Q: What does PBEsol give for ordered Si0.5Ge0.125Sn0.375 (Cmm2, #35)?
A: The volume per atom is 25 Å³/atom.

Task: estimate the PET-MAD-S 1.6 (machine-learned potential) result for Ag5LiPb2 (Pm, #6).
Answer: lowest optical-branch frequency at the BZ center (negative for an imaginary mode) 49.02 cm-1

Task: estimate the PET-MAD-S 1.6 (machine-learned potential) result for AlC2Ti3 (P63/mmc, #194) (+2% [11-20] uniaxial strain).
Answer: ΔE vs. the undeformed cell 4.499 meV atom⁻¹ and longitudinal stress in uniaxial tension (+) or compression (−) 5.659 GPa

Q: What does PBE give for CaO5PbSTi2 (Amm2, #38) (pressurized to 5 GPa)?
A: The a-axis lattice constant is 3.601 Å, the length of lattice vector b is 8.519 Å, the c is 9.346 Å, the density ρ is 5.271 g cm⁻³, the mean nearest-neighbour (NN) spacing is 2.013 Å and the d_min(Ti–first shell) is 1.744 Å.

Task: estimate the PBEsol result for Cd4SnSe4Te (R3m).
Answer: volume per atom 24 Å³/atom

Q: What does PBEsol give for Fe7CoNi6 (P4/mmm) (-2.4% uniaxial strain along [001])?
A: The DOS near E_F (about ±0.4 eV) is 0.953 states/eV per atom, the spin polarisation near the Fermi level is -22.82 %, the maximum local spin moment is 2.543 μB, the ΔE vs. the undeformed cell is 3.380 meV atom⁻¹ and the longitudinal stress in uniaxial tension (+) or compression (−) is -3.935 GPa.

In experiments on unstrained GeHfTe4 (Cmc21), the band gap is 0.6 eV (UV-vis-NIR absorption).
Task: estimate the PBE+D3(BJ) result for GeHfTe4 (Cmc21, #36) (-0.75% biaxial strain parallel to (010)).
Answer: calculated electronic band gap 0.1 eV

Q: What does PBE give for α-quartz O2Si (+1.2% biaxial strain parallel to (0001))?
A: The ΔE vs. the undeformed cell is 0.572 meV atom⁻¹ and the average in-plane stress (tensile positive) is 0.951 GPa.

Q: What does PBEsol give for CrNbO10S2 (P4, #75) (+3% [100] uniaxial strain, lateral dimensions fixed)?
A: The net magnetic moment μ is 0.2 μB per atom.

Q: What does LAK give for CoTi (Pm-3m, #221) (remark: doubtful)?
A: The net magnetic moment μ is 0.4 μB per atom.

Task: estimate the PBE result for HfO6TaZr (P3m1, #156) (applied [11-20]–[0001] shear of +2.25%).
Answer: mean nearest-neighbour (NN) spacing 2.171 Å, d_min(Hf–first shell) 2.180 Å and largest Hf–ligand distance in the first coordination shell 2.212 Å

Task: estimate the PET-MAD-S 1.6 (machine-learned potential) result for AlCu (P21/m, #11) (+2% biaxial strain parallel to (010)).
Answer: ΔE vs. the undeformed cell 5.509 meV atom⁻¹ and average in-plane stress (tensile positive) 3.214 GPa

Task: estimate the LDA result for ordered Ge0.625Si0.375 (R3m, #160).
Answer: calculated lowest direct bandgap 0.534 eV

Q: What does rev-vdW-DF2 give for Cd3S8Sn5 (Fmm2, #42) (remark: doubtful)?
A: The DOS near E_F (about ±0.4 eV) is 0.136 states/eV per atom.

Task: estimate the PBEsol result for a sheet of MoSe2 (+1% biaxial strain in its plane).
Answer: lowest optical-branch frequency at the BZ center (negative for an imaginary mode) 166.6 cm-1

Task: estimate the rSCAN result for C4HfMoTi2 (C2/m, #12) (+2.4% [010] uniaxial strain).
Answer: DOS near E_F (about ±0.2 eV) 0.313 states/eV per atom

Q: What does PBEsol give for BaO2STi (Pmm2, #25) (-0.8% biaxial strain parallel to (010)) (remark: without LO-TO splitting)?
A: The highest Γ-point phonon frequency is 760 cm-1.

Q: What does PET-OMat-S (machine-learned potential) give for Fe2NiPt (Cmmm, #65) (-2% [001] uniaxial strain)?
A: The volume per atom is 13 Å³/atom.

Q: What does PBEsol give for Ca2IrO6Sr (Fm-3m, #225) (lattice parameters set to Ba2SrIrO6 values)?
A: The net magnetic moment μ is 0.2 μB per atom.

When unstrained SrTiO3 (Pm-3m) is measured, the volume is 11.91 Å³/atom (diffraction).
Task: estimate the PET-MAD-S 1.6 (machine-learned potential) result for SrTiO3 (Amm2) (+0.8% uniaxial strain along [100]).
Answer: volume per atom 12 Å³/atom

When HgTe (F-43m) is measured, the volume is 33.85 Å³/atom (diffraction).
Q: What does r²SCAN give for NaCl-type HgTe?
A: The volume per atom is 28 Å³/atom.

Task: estimate the PET-MAD-S 1.6 (machine-learned potential) result for GeSeTe5V3 (Fmm2, #42).
Answer: lowest optical-branch frequency at the BZ center (negative for an imaginary mode) 67.94 cm-1

Measurements on unstrained GeO2 (rutile, P42/mnm) find an optical gap of 5.35 eV (direct-allowed transition).
Q: What does GW (G₀W₀@PBE) give for rutile GeO2 (+1% biaxial strain parallel to (100))?
A: The calculated electronic band gap is 2.8 eV.

Task: estimate the PBE result for ordered In0.25Ga0.5Al0.25Sb (Cm, #8).
Answer: density ρ 5.039 g cm⁻³, mean nearest-neighbour (NN) spacing 2.714 Å, a-axis lattice constant 16.59 Å, length of lattice vector b 4.461 Å, c 7.719 Å and conventional unit cell angle β 117.6 °

Experimentally, unstrained Ni0.5Pt0.5 (alloy, Fm-3m) has an ordered moment of 0.28 μB (for Ni, magnetic diffuse neutron scattering).
Task: estimate the revPBE result for NiPt (Pm-3m, #221) (lattice parameters set to NiAl values).
Answer: DOS near E_F (about ±0.2 eV) 1.573 states/eV per atom, mean Fermi velocity ⟨v_F⟩ 3.348 10⁵ m/s and maximum local spin moment 0.000 μB

Task: estimate the PBE result for CrFe3Zr2 (Amm2, #38).
Answer: volume per atom 14 Å³/atom

Measurements on unstrained PbS0.5Se0.5 (alloy, Fm-3m) find a band gap of 0.33 eV (300 K).
Task: estimate the PBEsol result for ordered PbS0.5Se0.5 (P4/mmm, #123) (+1% [001] uniaxial strain) (remark: doubtful: the gap is so narrow that the bands may be crossed or inverted).
Answer: calculated electronic band gap 0.1 eV

Measurements on HAlO2 (Pmn21) find a volume of 7.05 Å³/atom (diffraction).
Q: What does r²SCAN give for HAlO2 (Pmn21)?
A: The volume per atom is 7 Å³/atom.

Task: estimate the PET-OMat-S (machine-learned potential) result for Ge3Si2Sn (P3m1, #156).
Answer: modulus of rigidity (Hill average) 38.37 GPa, Young's modulus E in the Hill approximation 94.56 GPa, elastic stiffness constant C11 110.0 GPa, elastic stiffness constant C12 35.29 GPa, elastic stiffness constant C13 25.35 GPa and elastic stiffness constant C33 138.5 GPa

Q: What does MACE-MPA-0 (machine-learned potential) give for C7Ta5Zr2 (C2/m, #12) (+0.8% [001] uniaxial strain)?
A: The ΔE vs. the undeformed cell is 1.322 meV atom⁻¹ and the longitudinal stress in uniaxial tension (+) or compression (−) is 4.524 GPa.

Q: What does PBEsol give for a sheet of BiSbTe3 (+1.5% uniaxial strain in its plane, at right angles to a shortest lattice vector)?
A: The ionization potential is 5.2 eV.

Q: What does PBEsol give for ordered CdSe0.4Te0.6 (I-4m2, #119) (pressurized to 2 GPa)?
A: The directionally averaged hole effective mass (harmonic mean) is 0.159 m_e.